How well do first-principles methods describe CuCrSe2 (R3m)?

Lattice constant c
- calculated, r²SCAN: 19.07 Å
- calculated, LDA: 18.56 Å
- calculated, GGA-PBEsol: 18.8 Å
- measured: 19.385 Å (powder X-ray diffraction)
- measured: 19.38 Å (X-ray powder diffraction)
- measured: 19.4 Å

Volume
- calculated, SevenNet-l3i5 (machine-learned potential): 19.45 Å³/atom
- calculated, HSE: 19.3 Å³/atom
- calculated, r²SCAN: 19.09 Å³/atom
- calculated, GGA-PBE: 19.36 Å³/atom
- calculated, r2SCAN+rVV10: 18.83 Å³/atom
- calculated, GGA-PBEsol: 18.35 Å³/atom
- calculated, MACE-MPA-0 (machine-learned potential): 19.67 Å³/atom
- calculated, LDA: 17.74 Å³/atom
- calculated, HSE12s: 19.46 Å³/atom
- calculated, HSE12: 19.31 Å³/atom
- calculated, PET-OMat-S (machine-learned potential): 19.31 Å³/atom
- measured: 18.89 Å³/atom (diffraction)

Debye temperature
- calculated, r²SCAN: 310 K
- measured: 198 K (polycrystal, from elastic constants, from pulse-echo speeds of sound at room temperature)

Lattice constant a
- calculated, GGA-PBEsol: 3.682 Å
- calculated, LDA: 3.638 Å
- calculated, r²SCAN: 3.725 Å
- measured: 3.676 Å (rhombohedral)
- measured: 3.677 Å (X-ray powder diffraction)
- measured: 3.669 Å

Néel temperature
- calculated, r²SCAN: 70 K
- measured: 55 K (for Cr, of the Cr moments)